Calculated properties

In1 Sb1 Te3 (R3m), 2D sheet, 1L by DFT (LDA) (remark: doubtful) -> electron affinity (EA) 4.58 eV
Ge1 Sc2 Se1 Te3 (Imm2) by hybrid DFT (HSE06) (remark: doubtful) -> calculated largest gap near E_F 0.898 eV, calculated energy gap between occupied and unoccupied states 0.898 eV
Co4NiPt3B4 (Amm2) by DFT (PBEsol) -> ρ 12.84 g/cm^3, mean distance to the closest neighbouring atom 2.118 Å, cell length a 4.562 Å, unit-cell parameter b 7.204 Å, c-axis length 7.262 Å, average nearest-neighbor distance around Ni (CN = 15) 2.547 Å
ZrMn2 Laves phase by DFT (PBEsol) -> density of states N(E) averaged over approximately E_F ± 0.4 eV 1.293 states/eV per atom, spin polarization ratio near the Fermi energy 11.91 %, maximum local spin moment 0.825 Bohr magnetons
CsKNa2 (P4/mmm) by MACE-MPA-0 (machine-learned potential) -> elastic stiffness constant C11 2.71 GPa, elastic stiffness constant C12 2.53 GPa, elastic stiffness constant C13 2.24 GPa, elastic stiffness constant C33 4.23 GPa, elastic stiffness constant C44 1.95 GPa, maximum zone-centre vibrational frequency of the computational cell 80.16 cm⁻¹
HfZrTiN3 (hafnium zirconium titanium nitride) (P3m1), point defect V_N[0] (next to 3 Hf and 3 Zr), 24-atom supercell, referenced to the pure elements by DFT (PBEsol) -> E_f 3.69 eV
Al2 In1 N2 P1 (P3m1), (11-20) surface plane, 6.9-Å-thick slab by DFT (PBEsol) -> ionization energy 5.02 eV
W3MoS2Se6 (Pm), As substituting for Se (site 5 of 6), 1 in 12 by DFT (PBE) (remark: doubtful: the moment doesn't fit the electron count, so bands are partly filled on this k-mesh) -> net magnetic moment of the simulation cell (spin only) 0.637 Bohr magnetons, maximum local spin moment 0.108 Bohr magnetons
BaGa4Se7 (Pc) by HSE06+D3(BJ) -> calculated largest gap near E_F 2.587 eV, calculated energy gap between occupied and unoccupied states 2.587 eV; vs observed: band gap = 2.73 eV
Mo1 Se1 Te1 (P-3m1), 2D sheet, 2 ML by rev-vdW-DF2 -> calculated minimum direct band gap 1.252 eV
zinc-blende InP (F-43m), neutral P vacancy, 32-atom cell, In-rich by PET-OMat-S (machine-learned potential) -> E_f 1.70 eV
HfTiV2O8 (hafnium titanium vanadium oxide) (Immm) by DFT (PBE) -> average nearest-neighbor distance around Hf (CN = 6) 2.070 Å
CaFCl (P4/nmm), neutral Cl interstitial, under +0.75% of biaxial strain in the (001) plane, 24-atom cell by DFT (r2SCAN) (remark: doubtful: the moment doesn't fit the electron count, so bands are partly filled on this k-mesh) -> net magnetic moment of the simulation cell (spin only) 0.500 Bohr magnetons, maximum local spin moment 0.172 Bohr magnetons
TaNbWS6 (tantalum niobium tungsten sulfide) (Cm) by PBE+D3(BJ) -> cell length a 15.16 Å, unit-cell parameter b 3.251 Å, c-axis length 7.015 Å, ρ 6.614 g/cm^3, mean distance to the closest neighbouring atom 2.435 Å, conventional-cell β 109.2 °
Li-Cu compound LiCu3 (I4/mmm), (100) surface plane, 7.3-Å-thick slab by PBEsol+D3(BJ) -> work function φ 3.89 eV
fluorite CdF2 (Fm-3m), (111) surface, 6.3 Å film by DFT (PBE) -> electron affinity (EA) 5.09 eV; vs observed: CdF2 (fluorite, Fm-3m): electron affinity = 4 eV (single crystal, photoemission yield)
WMoSeTe3 (P3m1), Cl substituting for Se, 1 in 4 by optB88-vdW -> calculated largest gap near E_F 0.443 eV, calculated energy gap between occupied and unoccupied states 0.000 eV
Au-Ag compound AuAg (Pmmn), (010) surface plane, 10.1-Å-thick slab by DFT (PBEsol) -> mean distance to the closest neighbouring atom 2.840 Å, slab thickness between the outermost nuclei 8.083 Å, minimum distance between any two atoms 2.830 Å
Ta-Ru-Ni compound Ta4RuNi (I422) by MACE-MPA-0 (machine-learned potential) -> V/N 16.4 Å³ per atom
β-tungsten diphosphide, point defect V_P[0] (4-fold site), W-rich environment, 36 atoms per supercell by DFT (PBEsol) -> E_f 2.74 eV
NbWSi4 (niobium tungsten silicide), thin (100)-oriented layer, film thickness ca. 8 Å, Miller indices {001} in the underlying tetragonal lattice, Al substitution at the outermost Si positions by DFT (PBEsol) -> calculated E_g 0.00 eV
C2 Ge1 Si3 (Imm2), (100) surface plane, 9.4-Å-thick slab by PET-OMAD-S (machine-learned potential) -> surface energy σ 1.58 J/m²
As1 Ga1 In2 P2 (Imm2) by PET-OMAD-S (machine-learned potential) -> V/N 24.4 Å³ per atom
TiAl (P-6m2), (11-20) surface, 10.1 Å film by DFT (PBE) -> density of states N(E) averaged over approximately E_F ± 0.2 eV 0.849 states/eV per atom